Calculated properties

Tersoff (force field) predicts that C in Ia-3 (+1.2% biaxial strain in the (110) plane) has a strain energy of 4.805 meV/atom and a mean in-plane stress (negative in compression) of 11.57 GPa. DFT (PBEsol) predicts that tetragonal TiPbO<sub>3</sub> in #99 (remark: doubtful: it relaxed to a cell whose proportions differ from the given one's by over 8%) has a theoretical minimum direct energy gap of 2.279 eV. GFN1-xTB (tight binding) predicts that beta-Si<sub>3</sub>N<sub>4</sub> (under biaxial strain of -0.75% in the (0001) plane) has a mean atomic volume of 11.2 A^3/atom. Experimentally, unstrained Si3N4 (P63/m) has a volume of 10.39 Å³/atom (150 K, diffraction). DFT (PBEsol) gives InGaAl2P4 in R3m a mean atomic volume of 21.5 A^3/atom.